First-principles data

rhombohedral ordered Mg<sub>0.25</sub>Cd<sub>0.75</sub>Te in R3m, No. 160 by r²SCAN0 => theoretical smallest direct gap 2.770 eV
half-Heusler PtHfGe, biaxial ε<sub>∥</sub> = +1.6%, (111) plane by B3PW91 => theoretical smallest direct gap 1.970 eV
Cs2TlVSe4 in I-42m, at 1 GPa by DD-r²SCANH => theoretical smallest direct gap 2.872 eV
hexagonal Ta<sub>5</sub>Sc in P-62m, No. 189 by r²SCAN => resistivity times mean free path, ρλ (along c) 8.707 10⁻¹⁶ Ω m²
tetragonal AuAg<sub>2</sub> in I4/mmm, No. 139 by r²SCAN+SOC => density of states within about 0.2 eV of the Fermi level 0.275 states/eV per atom
rhombohedral ordered Mg<sub>0.5</sub>Cd<sub>0.5</sub>S<sub>0.5</sub>Se<sub>0.5</sub> in R3m, No. 160 by PBEsol => formation energy -1.0 eV per atom
BeZnGe2As4 in I-4, +1% uniaxial strain along [110] by SevenNet-l3i5+D3(BJ) (machine-learned potential) => energy relative to the unstrained cell 0.488 meV/atom, uniaxial stress, positive in tension 0.741 GPa
tetragonal AlPdCaSi<sub>2</sub> in I-4m2, No. 119 by AM05 (remark: without LO-TO splitting) => highest zone-center phonon 464 cm⁻¹
orthorhombic ZnAg<sub>2</sub>O<sub>2</sub> in Ibam, No. 72 by PBEsol => lowest optical phonon at the zone centre (negative if imaginary) 51.84 cm⁻¹
orthorhombic TaLaO<sub>4</sub> by r²SCAN+D3(BJ) => mean electronic relative permittivity 4.692, long-wavelength refractive index (mean over directions) 2.166; vs expt.: TaLaO4 (monoclinic P21/c): electronic permittivity = 4.63 (ceramic, 300 K, infrared reflectivity fit)
In6P5As in P-4m2 by r²SCAN => formation energy -0.4 eV per atom
trigonal ordered Ga<sub>0.5</sub>Al<sub>1.5</sub>NP in P3m1, No. 156, biaxial ε<sub>∥</sub> = +3%, (0001) plane by WC => energy relative to the unstrained cell 16.67 meV/atom, mean in-plane stress, positive in tension 5.544 GPa
VRuCoSi3 in R3m, -1% biaxial strain in the (0001) plane by HSE06 => density of states within about 0.2 eV of the Fermi level 0.368 states/eV per atom, energy relative to the unstrained cell 2.937 meV/atom, mean in-plane stress, positive in tension -3.499 GPa
cubic InAu<sub>2</sub>Pd in F-43m, No. 216 by PET-OMAD-S (machine-learned potential) => lowest optical phonon at the zone centre (negative if imaginary) 95.78 cm⁻¹
BeCd2Te3 in Cc by HISS => volume 30 Å³ per atom
cubic HfAu<sub>3</sub>NaTe<sub>4</sub> in P-43m, No. 215 by SevenNet-l3i5 (machine-learned potential) => volume 33 Å³ per atom
cubic Ga<sub>2</sub>Mg<sub>6</sub>N in Fm-3m, No. 225 by PET-OMAD-S (machine-learned potential) => formation energy -0.3 eV per atom
rhombohedral ordered Rb<sub>0.5</sub>K<sub>0.5</sub>Ba<sub>0.5</sub>Sr<sub>0.5</sub>I<sub>3</sub> in R3, No. 146 by r²SCAN (remark: without LO-TO splitting) => highest zone-center phonon 117 cm⁻¹
tetragonal ordered Sn<sub>0.125</sub>Ge<sub>0.625</sub>Si<sub>0.25</sub> in I-4, No. 82 by PET-OMAD-S (machine-learned potential) => formation energy 0.0 eV per atom
cubic AlIrRuTi in F-43m, No. 216 by PBEsol => longitudinal speed of sound in a polycrystal 6.271 km/s, transverse speed of sound in a polycrystal 3.580 km/s, elastic Debye temperature 494.4 K
trigonal SnTaSSe<sub>3</sub> in P3m1, No. 156 by HSE06+D3(BJ) (remark: without LO-TO splitting) => highest zone-center phonon 346 cm⁻¹
Sc4GeO8 in C2/m by rigid-ion Morse (force field) => bulk modulus 133 GPa
orthorhombic CdRh<sub>2</sub>Pt in Cmmm, No. 65 by HSE06 => lowest optical phonon at the zone centre (negative if imaginary) 71.26 cm⁻¹
trigonal ordered In<sub>0.5</sub>Al<sub>1.5</sub>NAs in P3m1, No. 156, strained +3.6% in shear between [1-100] and [11-20] by PBEsol (remark: without LO-TO splitting) => highest zone-center phonon 669 cm⁻¹
Mg4CdO5 in I4/m by PET-MAD-S 1.6 (machine-learned potential) => volume 10 Å³ per atom
tetragonal PtRhIr<sub>2</sub> in I-4m2, No. 119 by r²SCAN => lattice constant a 3.850 Å, lattice constant c 7.725 Å, density 19.80 g/cm³, mean distance to the nearest neighbour 2.722 Å
tetragonal ZnNb<sub>2</sub>Zr<sub>2</sub> in I4/mmm, No. 139 by HSE06 (remark: doubtful: it includes the strain energy of another functional's geometry) => formation energy -0.1 eV per atom
In3AlSbAs3 in Amm2 by HSE12 => theoretical smallest direct gap 0.893 eV, hole mass (harmonic mean over directions) 0.137 m_e
orthorhombic MoZrSi<sub>2</sub> in Pmm2, No. 25 by LDA => density of states within about 0.2 eV of the Fermi level 0.459 states/eV per atom, mean Fermi velocity 5.331 10⁵ m/s
B4P2AsSb in P3m1 by mBEEF => electron effective mass 0.35 electron masses
orthorhombic B<sub>3</sub>P<sub>2</sub>Sb in Imm2, No. 44, under uniaxial strain of +2.4% in the [100] direction by DD-RSH-CAM => theoretical smallest direct gap 1.432 eV
trigonal ordered CdS<sub>0.25</sub>Se<sub>0.25</sub>Te<sub>0.5</sub> in P3m1, No. 156 by PBEsol => bulk modulus 47 GPa